Benchmark for LiSr2CoN2 (P42/mnm)

Lattice constant c. Calculations give 7.365 Å with GGA-PBE. Experiment gives 7.353 Å (single crystal, 293 K, single-crystal X-ray diffraction) and 7.307 Å (single crystal, 293 K, single-crystal X-ray diffraction).

Lattice constant a. Calculations give 5.387 Å with GGA-PBE. Experiment gives 5.424 Å (single crystal, 293 K, single-crystal X-ray diffraction).